Computed values

At the PET-OMat-S (machine-learned potential) level, AgSn2P3 (Cc) shows a V/N of 25.5 Å³ per atom.
At the r²SCAN+rVV10 level, In₂Sc₂O (R3̄m, rhombohedral) shows a V/N of 18.5 Å³ per atom.
At the r²SCAN+rVV10 level, TiAg₂BeS₄ (I4̄2m, tetragonal) (-3% uniaxial strain along [100]) shows a V/N of 19.8 Å³ per atom.
According to HSE12s, In3AlAs4 (R3m) (+1.6% uniaxial strain along [11-20]) has a V/N of 27.1 Å³ per atom.
According to PET-OMat-S (machine-learned potential), kesterite SnZnCu₂Se₄ (I4̄, tetragonal) (+0.5% biaxial strain in the (100) plane) has a V/N of 24.0 Å³ per atom. In experiments on unstrained SnZnCu2Se4 (I-42m), the volume is 22.93 Å³/atom (diffraction).
At the HSEsol+SOC level, Zr3TiC (Pm-3m) shows a V/N of 18.5 Å³ per atom.
According to HSE, Pt₂CaSrGe₂Si₄ (Amm2, orthorhombic) has a V/N of 18.7 Å³ per atom.
According to r²SCAN, Cs2NbF4 (I4/mmm) has a V/N of 20.0 Å³ per atom.